1. CoTiSi in P-62m, #189, -3% isotropic strain within the (10-10) plane: DFT-PBEsol volume per atom 12.2 Å^3/atom
2. Ir3Ru in Pm-3m, #221, fixed ZrIr3 cell: DFT (LDA) electronic DOS in a window of about ±0.2 eV centered on the Fermi energy 1.099 states/eV per atom, average Fermi velocity 5.896 10⁵ m/s
3. Pt3Ni3Zn2 in Pmmm: DFT-HSE06 net magnetization 0.37 Bohr magnetons per atom
4. AsCl3 in R-3, #148: G0W0+BSE Eb^exc of the direct-exciton ground state 1.797 eV, EX (lowest bright state) 4.755 eV, refractive index at 589 nm including excitonic effects 1.754
5. BiY2FeO6 in R3: MACE-MPA-0 (machine-learned potential) (remark: not the ground state) VRH shear modulus G 44.96 GPa, aggregate Young's modulus Y (VRH) 121.4 GPa, C11 221.4 GPa, C12 128.6 GPa, C13 98.53 GPa, C33 155.8 GPa
6. Co3Ir3Nb2 in P-6m2, #187: PET-OMat-S (machine-learned potential) lowest optical phonon frequency at Γ (imaginary shown as negative) 109.8 cm⁻¹
7. C18H10S4 in P-1, #2, at p = 4 GPa: SCC-DFTB+LJ (tight binding) computed energy band gap 0.81 eV
8. C12H12Br12 in P-1, #2: rVV10 computed Eg (direct) 2.675 eV
9. ordered HfSe1.8Te0.2 in P3m1, #156, under biaxial strain of +2% in the (0001) plane, other dimensions fixed: HSE06+D3(BJ) computed Eg (direct) 1.070 eV
10. ordered FeIn0.5Ga1.5Se4 in C2, #5, spins antiparallel between neighbouring (001) planes: DFT-PBEsol volumetric mass density 5.232 g cm⁻³, mean distance to the closest neighbouring atom 2.419 Å
11. Zr2K2O5 in C2/m, #12: MACE-MPA-0 (machine-learned potential) bulk modulus B 47 GPa
12. A15 SnV3, -2.4% axial strain in the [111] direction: r2SCAN+SOC volume per atom 15.0 Å^3/atom [experiment: unstrained SnV3 (Pm-3n): volume = 15.44 Å³/atom (diffraction)]
13. Ir4Cr in I4/m, #87: DFT-r2SCAN (remark: doubtful: it includes the strain energy of another functional's geometry) enthalpy of formation -0.06 eV/atom
14. Ti2N2S in Cmc2_1, #36, +2% axial strain in the [001] direction: DFT-r2SCAN volume per atom 18.2 Å^3/atom
15. ordered PbWS1.5Se2.5 in P3m1, #156: LAK (remark: doubtful: it includes the strain energy of another functional's geometry) enthalpy of formation -0.02 eV/atom
16. Ni6Ti4ScMg in I4/mmm, #139, -1.6% axial strain in the [110] direction: DFT-r2SCAN cell length a 4.260 Å, cell length c 18.45 Å, volumetric mass density 6.080 g cm⁻³, mean distance to the closest neighbouring atom 2.546 Å, d_min(Ni–first shell) 2.460 Å, longest Ni–neighbour distance in the first coordination sphere 3.051 Å
17. Ca4ZnSe5 in R-3m: MACE-MPA-0 (machine-learned potential) C44 23.16 GPa, Poisson's ratio (Voigt–Reuss–Hill average) 0.371, longitudinal sound speed in the polycrystalline material 4.102 km s⁻¹, shear sound speed (polycrystalline) 1.855 km s⁻¹, Debye temperature ΘD from the average sound velocity 212.6 K
18. CoRu7 in Fm-3m, #225, +0.8% isotropic strain within the (001) plane: optB88-vdW electronic DOS in a window of about ±0.2 eV centered on the Fermi energy 1.078 states/eV per atom
19. Al8Pt3Pd in Pm-3m, #221: DFT-PBEsol volume per atom 17.0 Å^3/atom
20. GaHf2C in R3m, #160, at p = 6 GPa: AM05 computed energy band gap 0.00 eV
21. SrCuSe2 in Cmcm, -1.2% biaxial strain in the (001) plane: DFT-HSE06 computed energy band gap 0.00 eV
22. Sn3Mg4 in Immm, #71, at p = 0.5 GPa: DFT (LDA) volume per atom 22.6 Å^3/atom
23. C18H12Br4 in P-1, #2: HSE06+D3 computed energy band gap 2.20 eV
24. C8H4N2Se2 in P2_1/c, #14, fixed C8H4N2S2 cell: HSE06+D3 computed energy band gap 3.64 eV
25. MnCaSb2 in P4/nmm, #129, +1.5% isotropic strain within the (001) plane: DFT-r2SCAN volume per atom 26.6 Å^3/atom
26. Cu2ScLuO2Se2 in P4mm, #99, -3% axial strain in the [110] direction: DFT-HSE06 threshold energy for strong absorption (10 per micrometer) 2.975 eV, power reflection coefficient at 589 nm 24.40 %, real refractive index (589 nm) 2.953, extinction coefficient k at 589 nm 0.000, real refractive index (193 nm) 2.958, extinction coefficient k at 193 nm 1.424
27. In2CoSc3 in P4/mmm, #123, at p = 15 GPa: DFT (LDA) (remark: doubtful: the cells may be in different spin or electronic states, so their differences needn't come from the stated change) largest local magnetic moment (spin contribution) 0.251 Bohr magnetons
28. 2H-CrCuO2, ↑↑ spin arrangement: AM05 net magnetization 0.75 Bohr magnetons per atom
29. RhLiCs2F6 in Fm-3m, #225: DFT-HSE06 volumetric mass density 5.093 g cm⁻³, mean distance to the closest neighbouring atom 2.242 Å, cell length a 8.611 Å, average distance from the Cs site to its 12 nearest neighbors 3.048 Å
30. FeMn in P4/mmm, #123: r2SCAN+rVV10 (remark: doubtful) electronic DOS in a window of about ±0.2 eV centered on the Fermi energy 1.392 states/eV per atom, average Fermi velocity 3.315 10⁵ m/s
31. Na2SiMoN4 in I-4, +3% biaxial strain in the (001) plane: DFT-HSE06 computed energy band gap 3.49 eV
32. ordered Mg0.5Hg0.25Zn0.25S in I-42m, #121: DFT-PBEsol bulk modulus B 63 GPa